First-principles data

| crystal | space group | functional | remark | maximum zone-center phonon frequency (no LO-TO splitting) [cm-1] | measured |
|---|---|---|---|---|---|
| LiH$_2$PO$_4$ | Cc, #9 | r2SCAN | without LO-TO splitting | 3566 | - |
| bismuth gallium oxide BiGaO$_3$ | R3c, #161 | HSE06 | without LO-TO splitting | 703 | - |
| scandium selenide Sc$_2$Se$_3$ | R$\bar{3}$, #148 | r2SCAN | without LO-TO splitting | 312 | - |
| LaSI | Pmmn, #59 | r2SCAN+D4 | without LO-TO splitting | 268 | - |
| sodium thallium bismuth fluoride NaTl$_2$BiF$_6$ | Fm$\bar{3}$m, #225 | r2SCAN | without LO-TO splitting | 480 | - |
| perovskite ScTbO$_3$ | - | r2SCAN | without LO-TO splitting | 669 | - |
| ordered Na$_{0.5}$Li$_{2.5}$As | P4/mmm, #123 | r2SCAN | without LO-TO splitting | 430 | - |
| scandium zirconium oxide Sc$_2$ZrO$_5$ | P$\bar{1}$, #2 | r2SCAN | without LO-TO splitting | 708 | - |
| galena (PbS) | - | r2SCAN+rVV10 | without LO-TO splitting | 61 | highest zone-centre phonon = 65 cm⁻¹ (at 300 K) |
| ThSi$_4$O$_{10}$ | P4/ncc, #130 | r2SCAN | without LO-TO splitting | 1299 | - |
| bismuth oxide Bi$_2$O$_3$ | C2/m, #12 | r2SCAN | without LO-TO splitting | 488 | - |
| V$_2$LiO$_6$H | P2/c, #13 | r2SCAN+rVV10 | without LO-TO splitting | 1370 | - |